Calculated properties

Calculations on wurtzite GaAs with PBEsol yield a volume per atom of 22.7 A^3/atom. Experiment gives GaAs (F-43m) a volume of 22.59 Å³/atom (diffraction).
Calculations on InAl2N3 (space group Cmc21) with r2SCAN yield a volume per atom of 11.9 A^3/atom.